crystal	symmetry	case	functional	remark	result	measured
Ag4TeO4S	P2_13	Zn incorporated on the Ag sublattice (Zn_Ag) (3-fold site), 1-in-16 replacement	DFT-HSE06	doubtful: the moment doesn't fit the electron count, so bands are partly filled on this k-mesh	computed maximum gap around the Fermi energy 1.322 eV; computed HOMO-LUMO gap 0.000 eV; total magnetic moment per cell 0.750 μB; maximum local spin moment 0.105 μB	-
ordered InCl0.25I0.75	Cmmm	Br incorporated on the Cl sublattice (Br_Cl), 1-in-4 replacement	DFT-HSE06	-	computed maximum gap around the Fermi energy 1.704 eV; computed HOMO-LUMO gap 1.704 eV	-
IrIn2BiO8	Cmmm	neutral O vacancy (V_O) (next to 1 Bi and 2 In), 24-atom host supercell	DFT-HSE06	not the ground state	computed maximum gap around the Fermi energy 0.982 eV; computed HOMO-LUMO gap 0.982 eV; total magnetic moment per cell 4 μB; maximum local spin moment 0.980 μB	-
SnGeSi2Se8	C2	neutral Sn vacancy (V_Sn), 48-atom host supercell	DFT (LDA)	doubtful	computed maximum gap around the Fermi energy 1.086 eV	-
ordered Mg0.25Zn0.75O	Cmmm	-	DD-RSH-CAM	-	computed maximum gap around the Fermi energy 4.404 eV; computed HOMO-LUMO gap 4.404 eV	Mg0.25Zn0.75O (alloy, wurtzite, P63mc): band gap 3.8 eV (film, 300 K, optical absorption)
montebrasite (LiHAlPO5)	-	neutral Al vacancy (V_Al) (site 1 of 2), 36-atom host supercell	DFT-HSE06	-	computed maximum gap around the Fermi energy 6.052 eV; computed HOMO-LUMO gap 0.596 eV; total magnetic moment per cell 3 μB	-
Li8N2Te	I4_1md	Cl incorporated on the Te sublattice (Cl_Te), 1-in-4 replacement	DFT-HSE06	doubtful: a missing or small moment may come from starting with too little spin, or none	computed maximum gap around the Fermi energy 1.929 eV; computed HOMO-LUMO gap 0.000 eV; total magnetic moment per cell 0.500 μB; maximum local spin moment 0.019 μB	-
ordered HfS0.6Se1.4	P3m1	Te incorporated on the S sublattice (Te_S) (site 1 of 3), 1-in-9 replacement	GW (G0W0 from r2SCAN)	-	computed maximum gap around the Fermi energy 1.146 eV; computed HOMO-LUMO gap 1.146 eV	-
Sc2Ga2GeO8	C2/m	-	B3PW91	-	computed maximum gap around the Fermi energy 5.096 eV; computed HOMO-LUMO gap 5.096 eV	-
Hf5S8Se2	P3m1	neutral Se-on-S antisite (site 8 of 8), 45-atom cell	HSE06+D3(BJ)	-	computed maximum gap around the Fermi energy 1.335 eV; computed HOMO-LUMO gap 1.335 eV	undoped HfS1.6Se0.4 (alloy, P-3m1): band gap 1.73 eV (300 K, optical absorption edge)
Mg3BN3	P4/mmm	-	SCAN0	-	computed maximum gap around the Fermi energy 2.076 eV; computed HOMO-LUMO gap 2.076 eV	-
Al4NP2As	Cm	neutral P vacancy (V_P) (site 2 of 2), 32-atom host supercell	PBE0	-	computed maximum gap around the Fermi energy 0.625 eV; computed HOMO-LUMO gap 0.000 eV	-
Ga5Al2PAs6	I-4m2	-	DFT-HSE06	-	computed maximum gap around the Fermi energy 1.712 eV; computed HOMO-LUMO gap 1.712 eV	-
K2MnCl6	Fm-3m	F incorporated on the Cl sublattice (F_Cl), 1-in-24 replacement	DFT-HSE06	doubtful	computed maximum gap around the Fermi energy 1.837 eV	-
Cs3GeF7	P4/mbm	neutral native Cs interstitial (Cs_i), 44-atom host supercell	optPBE-vdW	-	computed maximum gap around the Fermi energy 2.674 eV; computed HOMO-LUMO gap 0.787 eV	-
zinc-blende CdTe	-	-	DFT-HSE06	-	computed maximum gap around the Fermi energy 1.574 eV; computed HOMO-LUMO gap 1.574 eV	band gap 1.5 eV (bulk)
Cs2ZrBr5I	I4mm	neutral I vacancy, 36-atom cell	revM06	-	computed maximum gap around the Fermi energy 3.189 eV; total magnetic moment per cell 1 μB; maximum local spin moment 0.719 μB	-
Ga2Te3	I4_1md	-	DFT-HSE06	-	computed maximum gap around the Fermi energy 1.743 eV; computed HOMO-LUMO gap 1.743 eV	Ga2Te3 (sphalerite, F-43m): band gap 1.35 eV (298 K)
chalcopyrite MgSiP2	-	-	DD-RSH-CAM	-	computed maximum gap around the Fermi energy 2.057 eV; computed HOMO-LUMO gap 2.057 eV	band gap 2.34 eV (chalcopyrite, UV-vis-NIR transmittance)
ZrSn2S2Se4	-	P incorporated on the Se sublattice (P_Se) (site 4 of 4) in a sheet, 1-in-12 replacement	DFT-HSE06	-	computed maximum gap around the Fermi energy 1.062 eV; computed HOMO-LUMO gap 0.000 eV	-
orthorhombic BeSiN2	Pna21	Ga substituting for Si, 1 in 16	r2SCAN+D3(BJ)-ATM	doubtful: the cell isn't fully relaxed	computed maximum gap around the Fermi energy 5.716 eV; computed HOMO-LUMO gap 0.000 eV	-
La3YO6	R-3	N incorporated on the O sublattice (N_O) (site 1 of 2), 1-in-24 replacement	DFT-HSE06	-	computed maximum gap around the Fermi energy 2.352 eV; computed HOMO-LUMO gap 2.352 eV; total magnetic moment per cell 1 μB; maximum local spin moment 0.765 μB	-
VSb2Se4	C2/m	neutral Sb vacancy (site 1 of 2), 28-atom cell	DFT-HSE06	-	computed maximum gap around the Fermi energy 1.071 eV; computed HOMO-LUMO gap 0.000 eV; total magnetic moment per cell 9 μB; maximum local spin moment 2.546 μB	-
Mg3Cd5Se8	Pm	As substituting for Se (site 6 of 6), 1 in 16	B1WC	doubtful	computed maximum gap around the Fermi energy 1.074 eV	-